Calculated properties

PBEsol predicts that Mn₂Sn₂S₃Te (space group Pm) has a volume of 24.0 Å³ per atom.
PBEsol gives TaTlRa₂O₆ (space group Fm3̄m) a volume of 15.2 Å³ per atom.
PET-OMat-S (machine-learned potential) gives CdAu₂Zr₃ (space group P4/mmm) a volume of 20.5 Å³ per atom.
PBEsol predicts that CaCN2 (space group P63/mmc) has a volume of 14.3 Å³ per atom. Measurements on CaCN2 (R-3m) find a volume of 14.54 Å³/atom (diffraction).
BEEF-vdW predicts that Rb₄ClBr₃ (space group Pm3̄m) has a volume of 43.1 Å³ per atom.
LDA gives Al₂CO (space group R3̄m) a volume of 9.6 Å³ per atom.
r²SCAN gives PtCoW (space group Imm2) a volume of 13.6 Å³ per atom.
PET-OMat-S+D3(BJ) (machine-learned potential) gives 1T-HfS₂ (space group P3̄m1) (at 1 GPa) a volume of 21.0 Å³ per atom.
PBEsol predicts that AlInPAs (space group Pmm2) (under biaxial strain of -1.2% in the (010) plane) has a volume of 23.6 Å³ per atom.
rev-vdW-DF2 predicts that Ni₆GeAs (space group P4/mmm) has a volume of 11.3 Å³ per atom.
GAM predicts that In₄N₂PSb (space group P3m1) (under biaxial strain of -3% in the (0001) plane) has a volume of 22.8 Å³ per atom.
PET-OMAD-S (machine-learned potential) predicts that Ta₃Nb (space group P4/mmm) has a volume of 17.6 Å³ per atom.
r2SCAN+D3(BJ) predicts that IF3 (space group Cmc21) (at 4 GPa) (remark: doubtful: it relaxed to a cell whose proportions differ from the given one's by over 8%) has a volume of 15.0 Å³ per atom.
rev-vdW-DF2 predicts that In3BN2P2 (space group P-4m2) has a volume of 17.2 Å³ per atom.
LDA predicts that FeSi-type AlPd has a volume of 13.9 Å³ per atom.
rVV10 predicts that Sn2GeSe6 (space group R-3) has a volume of 25.9 Å³ per atom.
TM gives rocksaline MoMgN₂ (+2% axial strain in the [0001] direction) a volume of 9.8 Å³ per atom. Experimentally, unstrained MoMgN2 (P63/mmc) has a volume of 9.68 Å³/atom (298 K, diffraction).
r²SCAN predicts that NiSrSi (space group P4/nmm) has a volume of 23.5 Å³ per atom.
PET-OMAD-S+D3(BJ) (machine-learned potential) gives 21R-SiC (space group R3m) a volume of 10.2 Å³ per atom. In the lab, SiC (P3m1) shows a volume of 10.33 Å³/atom (diffraction).
PET-OMat-S (machine-learned potential) predicts that Al₃GaLa (space group Fmm2) has a volume of 20.9 Å³ per atom.
PBEsol predicts that V₂WN (space group C2/m) has a volume of 11.6 Å³ per atom.
r²SCAN gives WTaHf₂Si₂ (space group P4̄m2) a volume of 17.2 Å³ per atom.
vdW-DF2 predicts that WSi2C3 (space group Imm2) (+1.5% uniaxial strain along [001]) has a volume of 12.2 Å³ per atom.
r²SCAN gives InAu₅Ge (space group P4/mmm) a volume of 18.8 Å³ per atom.